Computed values

Q: What does BLYP give for 2H delafossite YCuO2?
A: The calculated minimum vertical band gap is 2.707 eV.

Task: estimate the DFT (PBEsol) result for germanium monoxide (P2_13, #198).
Answer: volume per atom 14.1 A^3/atom

Q: What does TASK give for Cs2CaI4 (I4/mmm, #139) (+0.8% biaxial strain in the (001) plane)?
A: The calculated minimum vertical band gap is 5.457 eV.

Task: estimate the hybrid DFT (HSE06) result for RuAl7 (P4/mmm, #123).
Answer: frequency of the lowest Γ-point optical mode (negative values denote imaginary frequencies) 84.61 cm-1

Q: What does DFT (PBEsol) give for TiRh7 (Fm-3m) (+3% biaxial strain in the (001) plane, other dimensions held)?
A: The density of states N(E) averaged over approximately E_F ± 0.2 eV is 0.968 states/eV per atom, the strain-induced change in total energy is 44.20 meV/atom and the mean in-plane stress σ_∥ (positive = tensile) is 16.00 GPa.

Task: estimate the MEAM (force field) result for MoPt3 (Pmmn, #59) (+0.8% biaxial strain in the (100) plane).
Answer: frequency of the lowest Γ-point optical mode (negative values denote imaginary frequencies) 63.05 cm-1

Q: What does AM05 give for NbAl4 (R-3m, #166)?
A: The calculated energy band gap is 0.00 eV.

Q: What does DFT (PBEsol) give for Sr2CuO3 (Immm) (+2% biaxial strain in the (010) plane)?
A: The density of states N(E) averaged over approximately E_F ± 0.2 eV is 0.122 states/eV per atom, the strain-induced change in total energy is 6.937 meV/atom and the mean in-plane stress σ_∥ (positive = tensile) is 3.769 GPa.

Task: estimate the DFT (LDA) result for 2H-tin disulfide.
Answer: volume per atom 21.4 A^3/atom

Q: What does DFT (LDA) give for chalcopyrite zinc germanium arsenide (I-42d, #122) (+2.4% biaxial strain in the (110) plane)?
A: The strain-induced change in total energy is 11.55 meV/atom and the mean in-plane stress σ_∥ (positive = tensile) is 3.480 GPa.

Q: What does DFT (PBEsol) give for KCd2BO3BrCl (R3, #146) (remark: without LO-TO splitting)?
A: The highest-frequency Γ mode without LO–TO splitting is 1234 cm-1.

Q: What does HSE06+D3(BJ) give for ZrSn2S5Se (P3m1, #156)?
A: The enthalpy of formation is -1.00 eV per atom.

Q: What does DFT (r2SCAN) give for Hg4ZnS5 (I-4m2)?
A: The enthalpy of formation is -0.37 eV per atom.

Q: What does DFT (r2SCAN) give for cubic cesium calcium bromide (+0.5% uniaxial strain along [001])?
A: The volumetric mass density is 3.664 g/cm3, the average nearest-neighbor distance ⟨d_NN⟩ is 3.094 Å, the shortest Ca–X distance (X in the first shell) is 2.854 Å, the maximum first-shell Ca–neighbour separation r_max is 2.870 Å and the strain averaged over the two transverse directions is -0.075 %.
When CsCaBr3 (Pm-3m) is measured, the density is 3.72 g/cm³ (Eu2+-doped).

Q: What does r2SCAN+D3(BJ) give for ordered CuGaS1.5Te0.5 (P3m1, #156)?
A: The volumetric mass density is 4.913 g/cm3, the average nearest-neighbor distance ⟨d_NN⟩ is 2.358 Å, the length of lattice vector a is 3.890 Å, the c-axis length is 12.65 Å and the mean bond length between the Cu site and its 4 nearest neighbours is 2.283 Å.

Task: estimate the hybrid DFT (HSE06) result for SrNiF6 (R-3m, #166) (at 16 GPa).
Answer: length of lattice vector a 6.743 Å, c-axis length 6.377 Å, volumetric mass density 5.165 g/cm3, average nearest-neighbor distance ⟨d_NN⟩ 1.831 Å, shortest Ni–X distance (X in the first shell) 1.735 Å and maximum first-shell Ni–neighbour separation r_max 1.735 Å
Measurements on SrNiF6 (R-3m) at ambient pressure find a = 7.074, c = 6.656 Å (diffraction).

Q: What does r2SCAN+SOC give for ordered Ba0.25Sr0.75Si0.25Ge0.75 (Pmm2, #25)?
A: The enthalpy of formation is -0.67 eV per atom.

Task: estimate the PET-OMAD-S (machine-learned potential) result for ordered LaGaTe0.5Se1.5 (Pm, #6).
Answer: volume per atom 25.3 A^3/atom

Task: estimate the DFT (PBEsol) result for ScZr4 (I4/m).
Answer: volume per atom 22.3 A^3/atom

Task: estimate the SevenNet-l3i5 (machine-learned potential) result for Hf8CN (Fm-3m).
Answer: enthalpy of formation -0.53 eV per atom

Task: estimate the MACE-MPA-0 (machine-learned potential) result for BaSrAl4O8 (P1).
Answer: elastic Debye temperature θ_D 434.7 K

Task: estimate the DFT (PBEsol) result for pyrite-type ruthenium disulfide (at 3 GPa).
Answer: calculated energy band gap 0.48 eV
Experimentally, RuS2 (Pa-3) at ambient pressure has a band gap of 1.38 eV.

Task: estimate the DFT (LDA) result for ordered Ga0.5Al0.5As0.5Sb0.5 (Pmm2, #25) (-0.8% biaxial strain in the (001) plane).
Answer: strain-induced change in total energy 1.083 meV/atom and mean in-plane stress σ_∥ (positive = tensile) -0.819 GPa

Q: What does DFT (PBEsol) give for cadmium selenide (P3_121, #152)?
A: The c-axis length is 9.767 Å and the mean bond length between the Se site and its 4 nearest neighbours is 2.662 Å.

Task: estimate the PET-OMat-S (machine-learned potential) result for W2MoGeC4 (P3m1, #156).
Answer: enthalpy of formation 0.52 eV per atom

Q: What does DFT (r2SCAN) give for Sc3Y2N5 (Immm, #71)?
A: The direction-averaged hole mass m_h (harmonic mean) is 0.365 m₀, the shear modulus (VRH average) is 144.8 GPa, the Hill-averaged Young's modulus is 346.9 GPa, the ν_H is 0.198 and the polycrystalline longitudinal sound velocity is 8.786 km s⁻¹.

Q: What does DFT (PBEsol) give for ceria (CeO2) (+3% shear strain between [001] and [110]) (remark: without LO-TO splitting)?
A: The highest-frequency Γ mode without LO–TO splitting is 436 cm-1.
Measurements on unstrained CeO2 (fluorite, Fm-3m) find a highest zone-centre phonon of 465 cm⁻¹.

Task: estimate the DFT (LDA) result for As2SSe2 (R-3m) (-1.5% biaxial strain in the (0001) plane).
Answer: volume per atom 20.5 A^3/atom

Q: What does DFT (PBEsol) give for lanthanum indate (P6_3/mmc, #194) (+2.4% biaxial strain in the (0001) plane)?
A: The volume per atom is 15.8 A^3/atom.
Experiment gives unstrained LaInO3 (Pnma) a volume of 13.97 Å³/atom (295 K, diffraction).

Q: What does DFT (LDA) give for ordered BeSe0.5S0.5 (Cmmm, #65) (remark: doubtful: it includes the strain energy of another functional's geometry)?
A: The excess enthalpy over a mechanical mixture of P42/mnm BeS and P42/mnm BeSe is 6.411 meV/atom.

Q: What does DFT (PBEsol) give for Cd3ZnS4 (R3m)?
A: The volume per atom is 23.4 A^3/atom.

Task: estimate the DFT (r2SCAN) result for Ti3Ir2NiAl3 (P-62m, #189) (+4.5% biaxial strain in the (0001) plane).
Answer: density of states N(E) averaged over approximately E_F ± 0.2 eV 0.463 states/eV per atom, strain-induced change in total energy 59.03 meV/atom and mean in-plane stress σ_∥ (positive = tensile) 13.42 GPa